Computed values

Compound, Space group, Method, Volume [Å³ per atom], experimental value
ScAlO3 perovskite, Pnma, r²SCANh, 9, "volume 9.30 Å³/atom (283 K, diffraction)"
Ag2Bi6Te5S5, No. 6, PBE, 32, -
CsLaO2, No. 194, r2SCAN, 21, -
Ca2RhOsO6, No. 14, r2SCAN, 11, -
Fr2SnAs2, Ibam, r2SCAN, 42, -
TlGeI3, No. 161, r2SCAN, 43, -
MnPbAs, No. 129, r2SCAN, 24, -
SrPtTe, F-43m, PBE, 28, -